Calculated properties

| crystal | space group | system | method | remark | result | measured |
|---|---|---|---|---|---|---|
| α-CuN3 | - | - | BLYP | - | E_f 0.60 eV/atom | formation enthalpy 0.7288 eV/atom |
| orthorhombic CsGdHgSe3 | Cmcm | - | PBE0 | in its own antiferromagnetic order | magnetization M 0.00 μB/atom | - |
| hexagonal Zn2Mo3O8 | P6_3mc | - | r²SCAN+rVV10 | - | energy of cohesion 5.44 eV/atom | - |
| potassium blue bronze (K3Mo10O30) | - | - | AM05 | - | unit-cell parameter a 19.088 Å; cell length b 7.532 Å; lattice constant c 10.243 Å; interaxial angle β 120.30 degrees | - |
| triclinic CuSO4·5H2O | P-1 | - | r²SCAN+rVV10 | - | unit-cell parameter a 5.948 Å; cell length b 6.005 Å; lattice constant c 10.464 Å; lattice angle α 77.26 degrees; interaxial angle β 82.44 degrees; unit cell angle ∠(a, b) 72.66 degrees | a = 5.968, b = 6.096, c = 10.637 Å (single crystal, 100 K, single-crystal X-ray diffraction, on the paper's own axes) |
| orthorhombic KVO3 | Pbcm | - | revPBE+D3 | - | unit-cell parameter a 5.257 Å; cell length b 10.711 Å; lattice constant c 5.700 Å | a = 5.176, b = 10.794, c = 5.68 Å (diffraction, on the paper's own axes) |
| Lu2O3 | Ia-3 | - | optB88-vdW | - | single-crystal elastic constant C33 235 GPa; single-crystal elastic constant C44 78.5 GPa; single-crystal elastic constant C66 78.5 GPa | - |
| spinel CdCr2O4 | - | - | BEEF-vdW | in its own antiferromagnetic order | magnetization M 0.00 μB/atom | - |
| CrB-type NbB | Cmcm | - | r²SCAN0 | - | V/N 11.2 Å3/atom | volume 11.39 Å³/atom (diffraction) |
| TiBe12 | I4/mmm | - | r²SCAN+D3 | - | magnetization M 0.00 μB/atom | - |
| monoclinic NaAsS2 | P2_1/c | - | AM05 | - | unit-cell parameter a 5.960 Å; cell length b 11.650 Å; lattice constant c 5.562 Å; interaxial angle β 89.55 degrees | - |
| chalcopyrite AgInSe2 | - | - | vdW-DF-cx | - | E_f -0.33 eV/atom | formation enthalpy -241.8 kJ/mol |
| 1T-ZrSe2 | P-3m1 | - | HSE06+D3 | - | calculated band gap 0.54 eV | band gap 1.18 eV |
| delta-TiH2 | - | - | HSE06 | - | V/N 7.0 Å3/atom | volume 7.42 Å³/atom (diffraction) |
| tetragonal CsPb2Br5 | - | - | r²SCANh | - | bulk modulus K 14 GPa | bulk modulus 11.5 GPa (tetragonal layered, high-pressure diffraction) |
| C15 SmRh2 | - | - | revTPSS | - | unit-cell parameter a 7.512 Å | a = 7.492 Å (MgCu2 type, Rh-rich) |
| monoclinic TeCl4 | C2/c | - | HSE06 | it relaxed far from the starting structure | calculated band gap 4.13 eV | - |
| tetragonal URu2Si2 | I4/mmm | - | revPBE | the same as without the splitting, since it is a metal in revPBE | top Γ-point phonon frequency ν_max with the long-range dipole-dipole (LO-TO) correction 429 cm⁻¹ | - |
| CsNO3 | P31 | - | PBE0 | - | V/N 18.5 Å3/atom | volume 18.00 Å³/atom (diffraction) |
| rhombohedral CsGeCl3 | - | - | PBEsol | - | calculated band gap 1.52 eV | - |
| lawrencite (FeCl2) | - | - | PBE | - | V/N 24.7 Å3/atom | volume 21.91 Å³/atom (diffraction) |
| spinel CoCr2O4 | Fd-3m | - | r²SCANh | - | E_f -2.28 eV/atom | formation enthalpy -1432.2 kJ/mol (spinel, 298 K) |
| TbMnO3 | Pnma | - | PBE | in its own antiferromagnetic order; 4f moments left out | magnetization M 0.00 μB/atom | - |
| cristobalite-like BPO4 | - | - | PBE0 | - | static dielectric constant 4.6 | - |
| orthorhombic CsCdAuS2 | Cmme | using the r2SCAN-rVV10 relaxed structure | DD-r²SCANH with spin-orbit coupling | - | calculated band gap 3.60 eV | CsCdAuS2 (orthorhombic): band gap 3.06 eV |
| hexagonal W5B21 | P6_3/m | - | rev-vdW-DF2 | - | unit-cell parameter a 8.981 Å; lattice constant c 6.359 Å | - |
| α-MgH2 | - | - | PBE+D3 | - | unit-cell parameter a 4.434 Å; lattice constant c 2.988 Å | a = 4.517, c = 3.021 Å (rutile, 298 K) |
| Re3B | Cmcm | - | r²SCAN+rVV10 | - | energy of cohesion 7.80 eV/atom | - |
| monoclinic Bi2Hg3S2Cl8 | C2/m | - | optB88-vdW | - | V/N 27.2 Å3/atom | volume 26.40 Å³/atom (293 K, diffraction) |
| zinc-blende CdTe | F-43m | - | r²SCAN | without LO-TO splitting | highest Γ-point phonon frequency 136 cm⁻¹ | highest zone-centre phonon 141 cm⁻¹ (Raman scattering) |
| hexagonal HoMnO3 | P6_3cm | - | SCAN | 4f moments left out | spin magnetic moment of Mn 3.13 μB | ordered moment 3.1 μB (for Mn, roughly, at 2 K, by neutron diffraction, on a powder) |
| cubic ZrTe3O8 | Ia-3 | - | revPBE | of the electrons alone, at long wavelengths | refractive index n 2.09; optical birefringence 0.000 | - |